Calculated properties

According to r2SCAN, V2Fe2BiSb (P-4m2) has a bulk elastic modulus of 164 GPa.
At the PET-OMat-S (machine-learned potential) level, WTiIr2O8 (Immm) shows a bulk elastic modulus of 239 GPa.
According to MEAM (force field), Co3Pd (Imm2) has a bulk elastic modulus of 275 GPa.
According to PBEsol, Si9C (Imm2) has a bulk elastic modulus of 104 GPa.
According to PBE, MgZn3O4 (P-43m) has a bulk elastic modulus of 125 GPa.
According to MACE-MPA-0 (machine-learned potential), Ti2N2O (Cmc21) has a bulk elastic modulus of 69 GPa.
According to PET-OMat-S (machine-learned potential), Cu2CdTiS4 (I-42m) has a bulk elastic modulus of 72 GPa.
At the PET-MAD-S 1.6 (machine-learned potential) level, Cd2Zn3S4Se (R3m) shows a bulk elastic modulus of 64 GPa.
At the PET-OMAD-S (machine-learned potential) level, In3Al2P5 (I-4m2) shows a bulk elastic modulus of 72 GPa.
At the MACE-MPA-0 (machine-learned potential) level, Ru2Co4PtGe2Si2 (P3m1) shows a bulk elastic modulus of 192 GPa.
According to PET-OMAD-S (machine-learned potential), ordered AgAl0.25In0.75 (P-6m2) has a bulk elastic modulus of 74 GPa.
At the EAM (force field) level, L12 CuPt3 shows a bulk elastic modulus of 263 GPa.
At the revPBE level, Ba3Sr (Fm-3m) shows a bulk elastic modulus of 20 GPa.
At the revPBE level, Ag3Zn7 (P3m1) shows a bulk elastic modulus of 83 GPa.
According to PET-MAD-S 1.6 (machine-learned potential), HfTaSi4 (P21/m) has a bulk elastic modulus of 147 GPa.
According to PBEsol, rock-salt InN (Fm-3m) has a bulk elastic modulus of 179 GPa. In experiments on it, the bulk modulus is 170 GPa.
According to GFN1-xTB (tight binding), SnGeSi10 (Cm) has a bulk elastic modulus of 82 GPa.
According to PBE, Al2Ga4P3As3 (Cm) has a bulk elastic modulus of 70 GPa.
According to r2SCAN, Cd2SiGeAs4 (I-4) has a bulk elastic modulus of 65 GPa.
At the PET-OMAD-S (machine-learned potential) level, AlIn3As4 (P-43m) shows a bulk elastic modulus of 57 GPa.
At the r2SCAN level, Sr4H7F (P-43m) shows a bulk elastic modulus of 41 GPa.
At the SevenNet-0 (machine-learned potential) level, PdNiB (Pmn21) shows a bulk elastic modulus of 202 GPa.
According to PET-OMat-S+D3(BJ) (machine-learned potential), CuZnCdScS4 (I-4) has a bulk elastic modulus of 73 GPa.
According to LDA, bcc niobium has a bulk elastic modulus of 195 GPa. When it is measured, the bulk modulus is 170 GPa.